Calculated properties

Task: estimate the B3LYP result for Ti₂GeC MAX phase.
Answer: elastic modulus C33 285 GPa, elastic modulus C44 110 GPa and elastic modulus C66 94.0 GPa

Task: estimate the rVV10 result for cubic sodium bromate (P2₁3).
Answer: elastic modulus C33 66.5 GPa, elastic modulus C44 17.4 GPa and elastic modulus C66 17.4 GPa
As measured, it has a C44 of 15.05 GPa (single crystal).

Task: estimate the optB88-vdW result for monoclinic CaB₃O₃(OH)₅·4H₂O (P2₁/c) (remark: it relaxed far from the starting structure).
Answer: elastic modulus C33 53.4 GPa, elastic modulus C44 26.2 GPa and elastic modulus C66 15.7 GPa

Task: estimate the BEEF-vdW result for rock-salt VN (Fm-3m).
Answer: elastic modulus C33 527 GPa, elastic modulus C44 120 GPa and elastic modulus C66 120 GPa
As measured, VN (cubic, Fm-3m) has a C44 of 132 GPa (epitaxial single-crystal film on MgO(001), 2.6 um thick, SAW velocity directional variation).

Task: estimate the PBE+D3 result for Ni2Si (Pnma).
Answer: elastic modulus C33 357 GPa, elastic modulus C44 63.8 GPa and elastic modulus C66 76.0 GPa

Q: What does HSEsol give for B6O (R-3m)?
A: The elastic modulus C33 is 492 GPa, the elastic modulus C44 is 190 GPa and the elastic modulus C66 is 248 GPa.

Q: What does B3LYP give for cubic perovskite potassium nickel trifluoride?
A: The elastic modulus C33 is 145 GPa, the elastic modulus C44 is 36.9 GPa and the elastic modulus C66 is 36.9 GPa.

Task: estimate the RPBE result for monoclinic Ni₃Sn₄ (C2/m).
Answer: elastic modulus C33 147 GPa, elastic modulus C44 56.0 GPa and elastic modulus C66 41.7 GPa

Q: What does vdW-DF2 give for C15 ZrMo₂ (Fd3̄m)?
A: The elastic modulus C33 is 226 GPa, the elastic modulus C44 is 56.1 GPa and the elastic modulus C66 is 56.1 GPa.

Q: What does MS2 give for pyrochlore yttrium dititanate?
A: The elastic modulus C33 is 356 GPa, the elastic modulus C44 is 104 GPa and the elastic modulus C66 is 104 GPa.
When it is measured, the C44 is 97.2 GPa (at room temperature, by resonant ultrasound spectroscopy, on a single crystal).

Task: estimate the r2SCAN+D4 result for Y3Ga5O12 (Ia-3d).
Answer: elastic modulus C33 294 GPa, elastic modulus C44 94.8 GPa and elastic modulus C66 94.8 GPa
As measured, Y3Ga5O12 (Ia-3d) has a C44 of 95.5 GPa (garnet).

Q: What does vdW-DF-cx give for Ni (Fm-3m)?
A: The elastic modulus C33 is 307 GPa, the elastic modulus C44 is 145 GPa and the elastic modulus C66 is 145 GPa.
Experiment gives it a C44 of 124.7 GPa (cubic, single crystal, 298 K).